Crystal	Space group	System	measured	Functional	Remark	Result
sylvanite AgAuTe₄	-	-	bulk modulus 41.1 GPa (low-pressure monoclinic P2/c, single crystal, 300 K, high-pressure XRD)	HSE06, Reuss's bound, as under hydrostatic pressure	-	K_0 26 GPa
chalcopyrite MgSiP₂	-	-	band gap 2.03 eV (chalcopyrite, 298 K, pseudodirect, E perpendicular to c, photoconductivity)	PBE0	-	calculated minimum vertical gap between the valence and conduction bands 2.66 eV
LaCoGe₃	I4mm, No. 107	-	-	optB88-vdW	-	formation energy -0.61 eV atom⁻¹
Ba(IO₃)₂·H₂O	C2/c, No. 15	-	b = 7.981 Å (single crystal, 295 K, single-crystal X-ray diffraction, on the paper's own axes)	optB86b-vdW	-	unit-cell edge length a 13.161 Å; unit-cell parameter b 7.913 Å; unit-cell parameter c 9.060 Å; lattice parameter β 131.66 deg
YCo₃B₂	P6/mmm, No. 191	-	volume 11.01 Å³/atom (diffraction)	r2SCAN0	-	average volume per atom 11.5 Å³/atom
FeGe₂	I4/mcm, No. 140	-	a = 5.899 Å (CuAl2 type)	vdW-DF3-opt2	-	unit-cell edge length a 5.865 Å; unit-cell parameter c 4.916 Å
YAG (Y₃Al₅O₁₂)	Ia-3d, No. 230	on the r2SCAN structure	band gap 6.5 eV	G0W0@PBE	-	calculated E_g 7.16 eV
Cs₂MgGe₃Se₈	P2₁2₁2₁, No. 19	on the r2SCAN+rVV10 structure	band gap 2.04 eV (orthorhombic)	G0W0@HSE06	-	calculated E_g 3.29 eV
LuMnO₃	P6₃cm, No. 185	-	-	DFT-LDA	in its own antiferromagnetic order	magnetization M 0.00 μB per atom
Tl₂CdSnSe₄	I-42m, No. 121	-	-	rev-vdW-DF2	-	formation energy -0.45 eV atom⁻¹
Ca2AlNbO6	P21/c	-	-	B3LYP	-	formation energy -3.30 eV atom⁻¹
cubic AlAs	-	-	a = 5.661 Å (cubic, 300 K)	BLYP	-	unit-cell edge length a 5.796 Å
cubic SrCl₂	-	-	-	DFT (PBEsol)	without LO-TO splitting	highest-frequency Γ mode without LO–TO splitting 180 1/cm
PbCl2-type ThS₂	-	-	a = 7.263, b = 4.267, c = 8.617 Å (diffraction, on the paper's own axes)	revTPSS	-	unit-cell edge length a 7.269 Å; unit-cell parameter b 4.259 Å; unit-cell parameter c 8.645 Å
AgBiP₂Se₆	R-3, No. 148	-	band gap 1.44 eV (single crystal, optical transmission)	r2SCAN meta-GGA	-	calculated E_g 1.68 eV
Heusler Ni₂NbSn	-	-	a = 6.179 Å (experimental value quoted from Wernick 1983)	revPBE+D3	-	unit-cell edge length a 6.097 Å
NdB₄	P4/mbm, No. 127	-	formation enthalpy -266 kJ/mol, or -0.552 eV per atom (give or take 0.016, at 298 K)	HSE06 hybrid DFT	-	formation energy -0.62 eV atom⁻¹
CeRu₄P₁₂	Im-3, No. 204	-	optical gap 0.2 eV (filled skutterudite, optical)	PBE0	-	calculated E_g 0.83 eV
CsB3O5	P212121	on the r2SCAN structure	optical gap 7.42 eV (absorption edge)	G0W0@r2SCAN, plus r2SCAN's shift by spin-orbit coupling	-	calculated minimum vertical gap between the valence and conduction bands 8.89 eV
Lu₅Si₃	P6₃/mcm, No. 193	-	-	rev-vdW-DF2	-	formation energy -0.70 eV atom⁻¹
HgCr2S4	Fd-3m	-	ordered moment 2.7 μB (for Cr, 1.5 K, neutron powder diffraction)	vdW-DF3-opt2	-	spin moment at the Cr site 2.69 μ_B
Nb₃Br₈	R-3m, No. 166	-	volume 25.64 Å³/atom (diffraction)	r2SCAN meta-GGA	-	average volume per atom 27.1 Å³/atom
chalcopyrite CuInTe₂	-	-	band gap 0.96 eV	HSEsol	-	calculated minimum vertical gap between the valence and conduction bands 1.05 eV
Cs₂HgCl₄	Pnma, No. 62	-	volume 35.76 Å³/atom (295 K, diffraction)	r2SCAN+D3	-	average volume per atom 35.2 Å³/atom